Calculated properties

| Formula | Symmetry | System | experiment | Functional | Remark | Result |
|---|---|---|---|---|---|---|
| molybdenum dinitride (MoN2) | No. 187 | (0001)-plane biaxial strain: -2% | - | r2SCAN | - | a 2.851 angstrom; length of lattice vector c 3.912 angstrom; density 7.474 g/cm³; average distance from each atom to its closest neighbor 1.617 angstrom; shortest Mo–X distance (X in the first shell) 2.074 angstrom; maximum distance from Mo to its first-shell neighbors 2.074 angstrom |
| gold(II) fluoride (AuF2) | No. 64 | - | - | r²SCAN+D3(BJ) | - | DOS near EF (about ±0.2 eV) 0.450 states/eV per atom |
| C40 VSi2 | P6222 | - | formation enthalpy = -125.6 kJ/mol (hexagonal) | r²SCAN+rVV10 | doubtful: it includes the strain energy of another functional's geometry | formation energy from the elements -0.49 eV per atom |
| alpha-elemental nitrogen | No. 205 | - | - | PBEsol+D3(BJ) | doubtful: it includes the strain energy of another functional's geometry | energy relative to the Immm phase -11.58 meV per atom |
| NaCaLuH6 | No. 174 | - | - | PBEsol+D3(BJ) | - | minimum optical phonon frequency ω_min at the Γ point (imaginary modes negative) 62.09 cm⁻¹ |
| CaAl2Te4 | No. 66 | - | - | r2SCAN | - | average electron effective mass 0.32 mₑ |
| Cd5S3SeTe | Imm2 | - | - | HSE06 | without LO-TO splitting | highest-frequency Γ mode without LO–TO splitting 275 cm⁻¹ |
| YbNi2Si2 | No. 139 | - | - | HSE12s | - | calculated VBM–CBM gap 0.00 eV |
| CaMg2NAs | No. 123 | - | - | r2SCAN | - | average electron effective mass 0.07 mₑ |
| Fe3PbSi2 | No. 187 | - | - | HSE06 | - | magnetic moment 1.34 μ_B/atom |
| ScWN3 | No. 11 | - | - | B3PW91 | - | calculated smallest direct gap 2.436 eV |
| Sc2Au3In2 | No. 166 | - | - | r2SCAN | - | DOS near EF (about ±0.2 eV) 0.517 states/eV per atom |
| Sr2Ag3In | Cm | - | - | rev-vdW-DF2 | - | DOS near EF (about ±0.2 eV) 0.596 states/eV per atom |
| CoGa2Se4 | No. 121 | - | - | PET-OMat-S (machine-learned potential) | - | mean atomic volume 24.6 Å³/atom |
| CrAlH6 | No. 148 | - | - | PET-OMat-S (machine-learned potential) | without LO-TO splitting | highest-frequency Γ mode without LO–TO splitting 2039 cm⁻¹ |
| Zr3S4Te2 | No. 156 | (0001)-plane biaxial strain: -3% | - | rVV10 | - | DOS near EF (about ±0.2 eV) 0.309 states/eV per atom; E_strained − E_unstrained 17.41 meV per atom; half-trace of the in-plane stress tensor (compression negative) -3.407 GPa |
| LiCo2Si | No. 225 | lattice parameters set to MnCo2Si values | - | MACE-MPA-0 (machine-learned potential) | - | minimum optical phonon frequency ω_min at the Γ point (imaginary modes negative) 182.0 cm⁻¹ |
| Pb2Si3Ge5 | No. 160 | - | - | MVS | - | DOS near EF (about ±0.2 eV) 0.054 states/eV per atom |
| cubic perovskite CsHgF3 | - | - | volume = 19.09 Å³/atom (diffraction) | PET-OMat-S (machine-learned potential) | - | mean atomic volume 20.4 Å³/atom |
| Sc3Ir2Cu | No. 123 | - | - | r2SCAN | - | formation energy from the elements -0.87 eV per atom |
| B2 VRu | - | +4.5% [111] uniaxial strain, lateral dimensions fixed | - | PBEsol | - | DOS near EF (about ±0.2 eV) 1.741 states/eV per atom; mean Fermi velocity ⟨vF⟩ 2.803 10⁵ m/s; E_strained − E_unstrained 30.50 meV per atom; uniaxial normal stress (compression negative) 15.82 GPa |
| Pt2AlGaGe2 | No. 115 | - | - | PBEsol | - | mean atomic volume 17.4 Å³/atom |
| sodium hexafluorotantalate (NaTaF6) | No. 225 | - | - | r2SCAN | - | calculated smallest direct gap 7.149 eV |
| MgPbHgSnTe4 | No. 10 | - | - | PBEsol | - | DOS near EF (about ±0.2 eV) 0.243 states/eV per atom; G_Hill 17.76 GPa; VRH Young's modulus 47.56 GPa; ν (Hill average) 0.339; isotropic aggregate VP 3.120 km s⁻¹; isotropic aggregate VS 1.540 km s⁻¹ |
| Lu4P3Sb | No. 65 | - | - | r2SCAN | - | formation energy from the elements -1.60 eV per atom |
| In2SnS | No. 122 | (001)-plane biaxial strain: +1.5% | - | PBEsol | - | calculated VBM–CBM gap 0.00 eV |
| TlScF6 | No. 148 | at 5 GPa | - | PBEsol | without LO-TO splitting | highest-frequency Γ mode without LO–TO splitting 574 cm⁻¹ |
| YNi2Ge | No. 194 | - | - | LDA | doubtful: it includes the strain energy of another functional's geometry | formation energy from the elements -0.63 eV per atom |
| CsInH4 | No. 216 | - | - | r²SCAN+D3(BJ) | - | formation energy from the elements -0.13 eV per atom |
| L12 HfPt3 | - | (001)-plane biaxial strain: -0.75% | unstrained HfPt3 (P63/mmc): volume = 15.83 Å³/atom (diffraction) | PBEsol | - | mean atomic volume 15.7 Å³/atom |
| Pd3Au | No. 139 | at 8 GPa | - | SevenNet-0 (machine-learned potential) | without LO-TO splitting | highest-frequency Γ mode without LO–TO splitting 183 cm⁻¹ |
| 2H-tungsten(IV) sulfide | - | - | - | PBEsol on HSE06 bands with spin–orbit coupling | - | spherically averaged electron mobility μn (300 K) 215.1 cm² V⁻¹ s⁻¹; mobility of electrons within the basal plane at T = 300 K 215.8 cm² V⁻¹ s⁻¹; electron mobility along the c axis at 300 K 213.8 cm² V⁻¹ s⁻¹; p-type carrier mobility at 300 K (orientational average) 874.2 cm² V⁻¹ s⁻¹; μh in the basal plane at 300 K 1007 cm² V⁻¹ s⁻¹; 300 K hole mobility along the crystallographic c axis 609.3 cm² V⁻¹ s⁻¹ |